{"formula": "tetragonal ReNCl4", "sg": "I4, No. 79", "case": "+1.6% uniaxial strain along [001]", "xc": "r²SCAN+rVV10", "cell volume per atom [Å³/atom]": 22.6}
{"formula": "Li4MoFe3P4", "sg": "Amm2", "xc": "SevenNet-l3i5 (machine-learned potential)", "cell volume per atom [Å³/atom]": 14.2}
{"formula": "B1 LaSb", "case": "at 1 GPa", "xc": "DFT-PBE", "cell volume per atom [Å³/atom]": 34.5, "expt.": "LaSb (Fm-3m) at ambient pressure: volume 33.93 Å³/atom (diffraction)"}
{"formula": "hexagonal TiO2", "sg": "P6222, No. 180", "xc": "PET-OMat-S (machine-learned potential)", "cell volume per atom [Å³/atom]": 20.2, "expt.": "TiO2 (P42/mnm): volume 10.41 Å³/atom (diffraction)"}
{"formula": "MoPtSe4", "sg": "P-6m2", "xc": "PBE+D3(BJ)", "cell volume per atom [Å³/atom]": 20.1}
{"formula": "TaNb3C4", "sg": "Cmmm", "xc": "PET-MAD-S 1.6 (machine-learned potential)", "cell volume per atom [Å³/atom]": 11.3}
{"formula": "cubic InCs2SbBr6", "sg": "Fm-3m, No. 225", "xc": "DFT-PBE", "cell volume per atom [Å³/atom]": 40.1}
{"formula": "WIr3O8", "sg": "P2/m", "xc": "PET-OMat-S (machine-learned potential)", "cell volume per atom [Å³/atom]": 11.3}
{"formula": "rhombohedral GaIn2ScO6", "sg": "R3, No. 146", "xc": "DFT (r2SCAN)", "cell volume per atom [Å³/atom]": 11.6}
{"formula": "LuHfNbAl", "sg": "Pmm2", "xc": "DFT-PBE", "cell volume per atom [Å³/atom]": 21.0}
{"formula": "hexagonal ReMo3S8", "sg": "P-6m2, No. 187", "case": "at 2 GPa", "xc": "PBE+D3(BJ)", "cell volume per atom [Å³/atom]": 16.5}
{"formula": "parascandolaite (MgKF3)", "xc": "DFT (LDA)", "cell volume per atom [Å³/atom]": 12.0, "expt.": "volume 12.70 Å³/atom (diffraction)"}
{"formula": "Pd", "xc": "DFT (LDA)", "cell volume per atom [Å³/atom]": 14.1, "expt.": "volume 14.75 Å³/atom (diffraction)"}
{"formula": "monoclinic Mo3WS6Se2", "sg": "Pm, No. 6", "case": "-0.5% uniaxial strain along [010]", "xc": "PET-OMat-S+D3(BJ) (machine-learned potential)", "cell volume per atom [Å³/atom]": 18.0}
{"formula": "Ge5SiN8", "sg": "F-43m", "case": "-1% biaxial strain in the (001) plane", "xc": "DFT-PBE", "cell volume per atom [Å³/atom]": 9.8}
{"formula": "TeMoO6", "sg": "P4/mbm", "xc": "DFT (r2SCAN)", "cell volume per atom [Å³/atom]": 12.9}
{"formula": "HfWO5", "sg": "Pm", "case": "+3% biaxial strain in the (100) plane", "xc": "DFT-PBEsol", "cell volume per atom [Å³/atom]": 14.2}
{"formula": "tetragonal TiCdTl2Te4", "sg": "I-42m, No. 121", "xc": "PET-MAD-S 1.6 (machine-learned potential)", "cell volume per atom [Å³/atom]": 32.8}
{"formula": "cubic antiperovskite Ba3NBi", "xc": "DFT (r2SCAN)", "cell volume per atom [Å³/atom]": 34.1}
{"formula": "CuO", "sg": "P42/mmc", "xc": "DFT (LDA)", "cell volume per atom [Å³/atom]": 10.3, "expt.": "CuO (C2/c): volume 10.11 Å³/atom (diffraction)"}
{"formula": "tetragonal Co9NbTaTi", "sg": "P4mm, No. 99", "case": "+3% biaxial strain in the (110) plane", "xc": "DFT-PBEsol", "cell volume per atom [Å³/atom]": 11.8}
{"formula": "rhombohedral V2CO", "sg": "R-3m, No. 166", "case": "at 3 GPa", "xc": "DFT (LDA)", "cell volume per atom [Å³/atom]": 8.7}
{"formula": "rhombohedral Lu2SbBi", "sg": "R-3m, No. 166", "xc": "DFT-PBEsol", "cell volume per atom [Å³/atom]": 27.9}
{"formula": "rhombohedral NbKO3", "case": "+1% uniaxial strain along [0001]", "xc": "DFT (LDA)", "cell volume per atom [Å³/atom]": 12.4, "expt.": "unstrained NbKO3 (P4mm): volume 12.98 Å³/atom (diffraction)"}
{"formula": "orthorhombic NbZrP", "sg": "Pnma, No. 62", "xc": "DFT-PBEsol", "cell volume per atom [Å³/atom]": 16.6, "expt.": "volume 17.08 Å³/atom (diffraction)"}
{"formula": "monoclinic Ga3InO6", "sg": "Cm, No. 8", "case": "+3% biaxial strain in the (010) plane", "xc": "MACE-MPA-0 (machine-learned potential)", "cell volume per atom [Å³/atom]": 12.4}
{"formula": "orthorhombic Hf3Pb3N8", "sg": "Imm2, No. 44", "xc": "PET-OMAD-S (machine-learned potential)", "cell volume per atom [Å³/atom]": 14.2}
{"formula": "tetragonal Ti2HfSr3O9", "sg": "P4/mmm, No. 123", "case": "-1% biaxial strain in the (100) plane", "xc": "SevenNet-0 (machine-learned potential)", "cell volume per atom [Å³/atom]": 12.8}
{"formula": "orthorhombic Ti2HfBaO7", "sg": "Imma, No. 74", "case": "at 12 GPa", "xc": "DFT (r2SCAN)", "cell volume per atom [Å³/atom]": 11.6}
{"formula": "monoclinic Pt4CoFe3", "sg": "C2/m, No. 12", "case": "+1% uniaxial strain along [001]", "xc": "DFT-PBE", "cell volume per atom [Å³/atom]": 14.0}
{"formula": "monoclinic SnCe3O8", "sg": "C2/m, No. 12", "xc": "MACE-MPA-0+D3(BJ) (machine-learned potential)", "cell volume per atom [Å³/atom]": 12.8}
{"formula": "orthorhombic SnGe", "sg": "Imm2, No. 44", "case": "+1.2% biaxial strain in the (100) plane", "xc": "PET-MAD-S 1.6 (machine-learned potential)", "cell volume per atom [Å³/atom]": 29.5}